Computed values

formula & space group & case & method & remark & theoretical energy gap [eV] & observed \\
\hline
Ruddlesden–Popper Sr$_4$Ti$_3$O$_{10}$ & - & -0.5% (001) biaxial strain & AM05 & - & 1.82 & Sr4Ti3O10 (I4/mmm): band gap = 3.39 eV (film, 49.3 nm, in the basal plane, ellipsometry and reflectivity) \\
Ta$_3$Zr$_5$ & P4/mmm & with the lattice vectors of Ta$_3$Nb$_5$ & DFT (PBEsol) & - & 0.00 & - \\
beta-gallium nitride & - & - & DFT-LDA & - & 2.01 & band gap = 3.3 eV (zincblende, 0 K) \\
VW2 & I4/mmm & +1.5% shear strain between [001] and [110] & HSE06 hybrid DFT & - & 0.00 & - \\
Ba$_{2}$LaO$_{6}$Ru & R$\bar{3}$, no. 148 & -2% uniaxial strain along [11-20] & WC & not the ground state; doubtful: the gap is so narrow that the bands may be crossed or inverted & 0.07 & - \\
Sr2PbO4-type cadmium stannate & - & - & evGW@r2SCAN & - & 1.96 & - \\
AuCuHgSnS$_4$ & I$\bar{4}$ & - & HISS+SOC & - & 0.86 & - \\
BaVO2 & R-3m & - & r2SCAN meta-GGA & not the ground state & 0.00 & - \\
InAsO$_2$ & R$\bar{3}$m & - & DFT (PBEsol) & - & 0.00 & - \\
Sn$_3$S$_2$Se$_4$ & Cm & under biaxial strain of +1.5% in the (001) plane, other dimensions fixed & HSE06+D3(BJ) & - & 1.50 & - \\
Na$_2$MnSnS$_4$ & I$\bar{4}$ & +3% (001) biaxial strain & PBE0 & - & 3.61 & unstrained NaSn0.5Mn0.5S2 (alloy, trigonal, R-3m): band gap = 0.7 eV \\
ZrTa$_2$C & Cmmm & +2% (001) biaxial strain & DFT (PBEsol) & - & 0.00 & - \\
NaAl$_2$S$_3$I & Cm & under biaxial strain of -2.25% in the (001) plane, other dimensions fixed & DD-r2SCANH & - & 4.55 & - \\
Sr2PdH4 & I4/mmm & - & r2SCAN0 & - & 2.21 & - \\
V2Al3Zn3 & C222 & - & HSE03 & - & 0.00 & - \\
NaLiHfF6 & P312 & - & GW (G0W0 from r2SCAN) & - & 11.85 & - \\